{"formula": "AuC4N3", "sg": "Ima2", "xc": "sX-LDA", "computed lowest direct bandgap [eV]": 4.325}
{"formula": "Li2GeSe3", "sg": "Imm2, No. 44", "xc": "PBEsol", "computed lowest direct bandgap [eV]": 0.666}
{"formula": "Ag3LiCs2F6", "sg": "C2, No. 5", "case": "on the lattice of Cs2Na3LiF6", "xc": "HSE06", "computed lowest direct bandgap [eV]": 3.420}
{"formula": "TiAg2BeSe4", "sg": "I-42m, No. 121", "case": "on the lattice of BeAg2TiS4", "xc": "DD-RSH-CAM", "computed lowest direct bandgap [eV]": 2.127}
{"formula": "SnPtS4", "sg": "P-3m1", "case": "at 1 GPa", "xc": "HSE06+D3(BJ)", "computed lowest direct bandgap [eV]": 2.205}
{"formula": "W2BiCuO8", "sg": "P1, No. 1", "case": "-0.5% biaxial strain in the (001) plane", "xc": "HSE06", "computed lowest direct bandgap [eV]": 2.351, "experimental value": "unstrained W2BiCuO8 (P1): smallest direct gap = 1.95 eV (powder, optical absorption)"}
{"formula": "CdCN2", "sg": "R-3m, No. 166", "xc": "HISS", "computed lowest direct bandgap [eV]": 4.336}
{"formula": "3R-MoSe2", "sg": "R3m", "xc": "DD-RSH-CAM", "computed lowest direct bandgap [eV]": 1.873, "experimental value": "MoSe2 (2H, P63/mmc): smallest direct gap = 1.69 eV (single crystal, 77 K, A exciton series limit, E perpendicular to c, exciton absorption series)"}
{"formula": "InNaK2I4", "sg": "P2/m, No. 10", "case": "-0.75% uniaxial strain along [010]", "xc": "AM05", "computed lowest direct bandgap [eV]": 2.909}
{"formula": "Zn3CdBe3Se7", "sg": "R3m, No. 160", "xc": "r2SCAN", "computed lowest direct bandgap [eV]": 1.831}
{"formula": "ordered In0.4Al0.6P0.2As0.8", "sg": "I-4m2, No. 119", "xc": "HSE06", "computed lowest direct bandgap [eV]": 1.792}
{"formula": "InTlRb2O4", "sg": "P2/m, No. 10", "case": "+2% biaxial strain in the (010) plane, other dimensions held", "xc": "TM", "computed lowest direct bandgap [eV]": 1.311}
{"formula": "AuCuAl2Se4", "sg": "I-4", "case": "+2.25% shear strain between [100] and [001]", "xc": "HSE06", "computed lowest direct bandgap [eV]": 1.755, "energy difference ΔE with respect to the unstrained lattice [meV atom⁻¹]": 1.109, "stress in shear [GPa]": 0.690}
{"formula": "CsPOBrCl3", "sg": "P1", "xc": "DD-r2SCANH", "computed lowest direct bandgap [eV]": 5.957}
{"formula": "ordered Hg0.25Zn0.75Te", "sg": "R3m, No. 160", "xc": "HSE06", "computed lowest direct bandgap [eV]": 1.226}
{"formula": "AuPS2", "sg": "Cm", "case": "+2.4% uniaxial strain along [001]", "xc": "r2SCAN+D3(BJ)", "computed lowest direct bandgap [eV]": 0.893}
{"formula": "ordered InTe0.5S0.5", "sg": "Pmn21, No. 31", "case": "+1.2% uniaxial strain along [001]", "xc": "HSE06", "computed lowest direct bandgap [eV]": 1.702}
{"formula": "cristobalite-type AlPO4", "sg": "I-4", "xc": "HSE06", "computed lowest direct bandgap [eV]": 7.528}
{"formula": "zinc-blende BeS", "sg": "F-43m, No. 216", "case": "+0.75% biaxial strain in the (110) plane", "xc": "DSH", "computed lowest direct bandgap [eV]": 7.288}
{"formula": "Pb2O3", "sg": "P21/c, No. 14", "case": "at 4 GPa", "xc": "HSE06", "computed lowest direct bandgap [eV]": 2.192}
{"formula": "TlSr2IO6", "sg": "R3, No. 146", "xc": "HSE06", "computed lowest direct bandgap [eV]": 3.793, "harmonic average of the effective mass of holes over crystal directions [mₑ]": 2.356}
{"formula": "ordered Sn0.1Ge0.3Si0.6", "sg": "R3m, No. 160", "case": "+2.4% biaxial strain in the (0001) plane", "xc": "r2SCAN0", "computed lowest direct bandgap [eV]": 1.419, "energy difference ΔE with respect to the unstrained lattice [meV atom⁻¹]": 15.79, "mean in-plane normal stress in the tension-positive convention [GPa]": 4.612}
{"formula": "ZnY6GeN8", "sg": "P-42m, No. 111", "xc": "evGW0@PBEsol", "computed lowest direct bandgap [eV]": 1.177}
{"formula": "Ca4SeSF4", "sg": "C2/m, No. 12", "xc": "MS1", "computed lowest direct bandgap [eV]": 3.774}
{"formula": "Al3CuAs2Se2", "sg": "P-4m2, No. 115", "xc": "LC-ωPBE", "computed lowest direct bandgap [eV]": 6.715}
{"formula": "MgSr2I6", "sg": "C2/m, No. 12", "xc": "HSE06", "computed lowest direct bandgap [eV]": 4.182, "harmonic average of the effective mass of holes over crystal directions [mₑ]": 0.766}
{"formula": "Zr3SeS5", "sg": "R3", "case": "-0.5% biaxial strain in the (0001) plane", "xc": "SCAN+rVV10", "computed lowest direct bandgap [eV]": 1.578}
{"formula": "ordered Cs0.5K0.5MgSb0.25As0.75", "sg": "I4mm, No. 107", "case": "+1.5% biaxial strain in the (001) plane, other dimensions held", "xc": "HSE06", "computed lowest direct bandgap [eV]": 1.601, "energy difference ΔE with respect to the unstrained lattice [meV atom⁻¹]": 2.748, "mean in-plane normal stress in the tension-positive convention [GPa]": 0.915}
{"formula": "ordered Mg0.6Zn0.4S0.6Se0.4", "sg": "R3m, No. 160", "case": "at 1 GPa", "xc": "CAM-B3LYP", "computed lowest direct bandgap [eV]": 5.863}
{"formula": "HgGa4P4S", "sg": "R3m", "xc": "GAM", "computed lowest direct bandgap [eV]": 1.430}
{"formula": "Be4CsP3", "sg": "P4/mmm, No. 123", "case": "at 16 GPa", "xc": "PBEsol+SOC", "computed lowest direct bandgap [eV]": 0.331}
{"formula": "PbAg2SrCl6", "sg": "R-3, No. 148", "case": "at 3 GPa", "xc": "LDA", "computed lowest direct bandgap [eV]": 3.250}